Calculations on Ni3Pb2Se2 shandite (+1.5% biaxial strain in the (10-10) plane) with r2SCAN meta-GGA yield a volume per atom of 19 Å3/atom. In the lab, unstrained Ni3Pb2Se2 (R-3m) shows a volume of 18.59 Å³/atom (diffraction). Calculations on orthorhombic SrCaTa2O6 (Amm2, #38) with SevenNet-0 (machine-learned potential) (remark: without LO-TO splitting) yield a highest optical phonon frequency at Γ of 448 1/cm.